First-principles data

HSE06 hybrid DFT gives calcium scandium tantalum oxide (Ca<sub>2</sub>ScTaO<sub>6</sub>) (P2<sub>1</sub>/c) a computed direct band gap of 5.46 eV.
r2SCAN meta-GGA predicts that Th4As3S (P2/c) has a bulk modulus K of 109 GPa.
HSE06 hybrid DFT gives YFe(BO<sub>3</sub>)<sub>2</sub> (R-3) a largest atomic magnetic moment of 4.12 Bohr magnetons, a μ<sub>0M</sub> of 0.00 T and an energy gain of the FM state over the most stable alternative spin configuration of -4 meV per magnetic atom.
r2SCAN meta-GGA gives the (113) surface of ScNiB2 (Pnma) (no spin) a surface energy γ of 2.3 J/m^2.
r2SCAN meta-GGA predicts that a (102)-oriented surface of silver zinc aluminum oxide (AgZn<sub>2</sub>AlO<sub>4</sub>) (I-42m) has a surface energy γ of 1.2 J/m^2.
In the lab, GaSe (phase not stated) shows a smallest direct gap of 2.11 eV (77 K, at zone centre, electroreflectance) and a band gap of 2.02 eV (298 K). HSE06 hybrid DFT predicts that GaSe (Pnnm) has a computed direct band gap of 2.31 eV and a computed band gap including spin-orbit coupling of 1.93 eV.
r2SCAN meta-GGA predicts that lithium copper titanium telluride (LiCu<sub>3</sub>TiTe<sub>4</sub>) (P-43m) has a magnetic moment per atom of 0.0 Bohr magnetons per atom.
When Li2SiO3 (Cmc21) is measured, the volume is 9.83 Å³/atom (298 K, diffraction). r2SCAN+rVV10 predicts that Li2SiO3 (Cmc21) has a mean atomic volume of 10 A^3/atom.
HSE06 with spin-orbit coupling where it matters, at 300 K predicts that barium silver tin sulfide (BaAg<sub>2</sub>SnS<sub>4</sub>) (I222) has a hole density-of-states effective mass (HSE06) of 0.50 mₑ.
r2SCAN meta-GGA gives a (101)-oriented surface of MnGa<sub>2</sub> intermetallic (P-1) a work function of 4.3 eV.
HSE06 (on a learned potential's structures, which DFT didn't relax again where its forces were small, with any size correction from that potential's own relaxations, and in HSE06's lattice) gives La2NiO4 (P42/ncm) (remark: here with no correction for the supercell's size) a V_O hopping barrier E<sub>mig</sub> for the easiest percolating pathway at the HSE06 level of 0.78 eV.
r2SCAN meta-GGA predicts that Hg4Zn8O11(OH) (P1) (no spin) has a mean atomic volume of 13 A^3/atom.
the study of adsorption in HSE06+D4 (starting from r2SCAN's structures) predicts that a (010)-oriented surface of yttrium gold germanide (Y<sub>2</sub>AuGe) (Amm2) has an adsorption energy ΔE_O calculated with HSE06+D4 of -3.191 eV.
r2SCAN+rVV10 predicts that Bi3InS6 (P21/m) has a mean atomic volume of 25 A^3/atom.
r2SCAN meta-GGA gives a F interstitial in titanium tantalum carbide (TiTa<sub>2</sub>C<sub>2</sub>) (C2/c) a F binding energy (one added atom) of 2.79 eV, a partial atomic volume of a single added F atom of 4.8 Å3 and a F-induced change in net cell magnetic moment (one atom added) of 0.00 Bohr magnetons.
r2SCAN+rVV10 gives rubidium gold antimonide (RbAu<sub>2</sub>Sb<sub>2</sub>) (C2/m) a bulk modulus K of 56 GPa.